Computed values

Within LDA, Ge3Si in P-3m1 ((11-20) biaxial strain, ε = -1%) is found to have an a-axis length of 3.900 angstrom, a unit-cell parameter c of 12.81 angstrom, a ρ of 4.803 g/cm3, a mean distance to the closest neighbouring atom of 2.386 angstrom, a minimum first-shell coordination distance d_min of Ge of 2.379 angstrom and a maximum first-shell Ge–neighbour separation r_max of 2.429 angstrom.
Within LDA, SnC3Si in R3m (P = 12 GPa) is found to have an a-axis length of 3.123 angstrom, a unit-cell parameter c of 38.60 angstrom, a ρ of 5.586 g/cm3, a mean distance to the closest neighbouring atom of 1.821 angstrom, a minimum first-shell coordination distance d_min of Si of 1.798 angstrom and a maximum first-shell Si–neighbour separation r_max of 1.910 angstrom.
In the lab, LuH2 (Fm-3m) shows a = 5.034 Å (fluorite, 298 K) and a density of 9.22 g/cm³ (fluorite). fluorite-type LuH2 in Fm-3m was studied in PBEsol, where its a-axis length equals 4.963 angstrom, its ρ equals 9.617 g/cm3, its mean distance to the closest neighbouring atom equals 2.149 angstrom, its minimum first-shell coordination distance d_min of Lu equals 2.149 angstrom and its maximum first-shell Lu–neighbour separation r_max equals 2.149 angstrom.
Within PBE, HfNbCN in R3m (-0.5% axial strain in the [0001] direction) is found to have an a-axis length of 3.198 angstrom, a unit-cell parameter c of 15.66 angstrom, a ρ of 10.68 g/cm3, a mean distance to the closest neighbouring atom of 2.245 angstrom, a minimum first-shell coordination distance d_min of N of 2.279 angstrom and a maximum first-shell N–neighbour separation r_max of 2.286 angstrom.
LiNiAl2 in Fm-3m was studied in PBE, where its a-axis length equals 5.888 angstrom, its ρ equals 3.892 g/cm3, its mean distance to the closest neighbouring atom equals 2.549 angstrom, its minimum first-shell coordination distance d_min of Ni equals 2.549 angstrom and its maximum first-shell Ni–neighbour separation r_max equals 2.549 angstrom.
Within PBEsol, VMoN2 in P-3m1 ((0001) biaxial strain, ε = -3%) is found to have an a-axis length of 2.696 angstrom, a unit-cell parameter c of 5.522 angstrom, a ρ of 8.354 g/cm3, a mean distance to the closest neighbouring atom of 2.054 angstrom, a minimum first-shell coordination distance d_min of V of 2.027 angstrom and a maximum first-shell V–neighbour separation r_max of 2.027 angstrom.
ZnC2Se2 in Pc ((010) biaxial strain, ε = +2.4%) was studied in PBEsol, where its a-axis length equals 5.356 angstrom, its lattice parameter b equals 4.334 angstrom, its unit-cell parameter c equals 7.005 angstrom, its ρ equals 5.287 g/cm3, its mean distance to the closest neighbouring atom equals 1.813 angstrom and its minimum first-shell coordination distance d_min of Zn equals 2.110 angstrom.
MoWO5 in I4mm (P = 10 GPa) was studied in PBE, where its a-axis length equals 5.245 angstrom, its unit-cell parameter c equals 8.458 angstrom, its ρ equals 5.135 g/cm3 and its mean distance to the closest neighbouring atom equals 1.848 angstrom.
Within r2SCAN, Ag2Cu3Al3 in C2/m (at 4 GPa) is found to have an a-axis length of 9.288 angstrom, a lattice parameter b of 4.457 angstrom, a unit-cell parameter c of 5.638 angstrom, a ρ of 7.321 g/cm3, a mean distance to the closest neighbouring atom of 2.526 angstrom and a minimum first-shell coordination distance d_min of Cu of 2.481 angstrom.
Within PBE, LuHfCr7 in R-3m is found to have an a-axis length of 5.023 angstrom and a unit-cell parameter c of 35.81 angstrom.
Within PBE+D3(BJ), TiPS3 in R-3 is found to have an a-axis length of 5.862 angstrom, a unit-cell parameter c of 18.24 angstrom, a ρ of 3.212 g/cm3, a mean distance to the closest neighbouring atom of 2.145 angstrom, a minimum first-shell coordination distance d_min of P of 2.059 angstrom and a maximum first-shell P–neighbour separation r_max of 2.205 angstrom.
When Rb2PtS2 (Immm) is measured, a = 3.64, b = 7.33, c = 9.87 Å (diffraction, on the paper's own axes). Within PBE, Rb2PtS2 in Immm is found to have an a-axis length of 3.686 angstrom, a lattice parameter b of 7.372 angstrom, a unit-cell parameter c of 10.02 angstrom, a ρ of 5.247 g/cm3, a mean distance to the closest neighbouring atom of 2.808 angstrom and a minimum first-shell coordination distance d_min of Rb of 3.433 angstrom.
Within PBEsol, AgCu3In2 in Amm2 ((001) biaxial strain, ε = +2.4%) is found to have an a-axis length of 4.691 angstrom, a lattice parameter b of 4.715 angstrom, a unit-cell parameter c of 8.624 angstrom, a ρ of 9.196 g/cm3, a mean distance to the closest neighbouring atom of 2.679 angstrom and a minimum first-shell coordination distance d_min of Ag of 2.658 angstrom.
Within PBEsol, Ti2Mo2CN in Imm2 ((100) biaxial strain, ε = -0.8%) is found to have an a-axis length of 4.198 angstrom, a lattice parameter b of 4.168 angstrom, a unit-cell parameter c of 8.300 angstrom, a ρ of 7.173 g/cm3, a mean distance to the closest neighbouring atom of 2.023 angstrom and a minimum first-shell coordination distance d_min of N of 1.982 angstrom.
In experiments on unstrained Nd2O2Se (P-3m1), a = 3.975, c = 6.985 Å (diffraction). Nd2O2Se in P-3m1 ((0001) biaxial strain, ε = +1%) was studied in PBE, where its a-axis length equals 4.033 angstrom, its unit-cell parameter c equals 6.946 angstrom, its ρ equals 6.780 g/cm3, its mean distance to the closest neighbouring atom equals 2.465 angstrom, its minimum first-shell coordination distance d_min of O equals 2.311 angstrom and its maximum first-shell O–neighbour separation r_max equals 2.403 angstrom.
Within LDA, CoNiSi4 in C2/m ((001) biaxial strain, ε = +2%) is found to have an a-axis length of 12.70 angstrom, a lattice parameter b of 3.825 angstrom, a unit-cell parameter c of 6.403 angstrom, a ρ of 5.009 g/cm3, a mean distance to the closest neighbouring atom of 2.294 angstrom and a minimum first-shell coordination distance d_min of Co of 2.273 angstrom.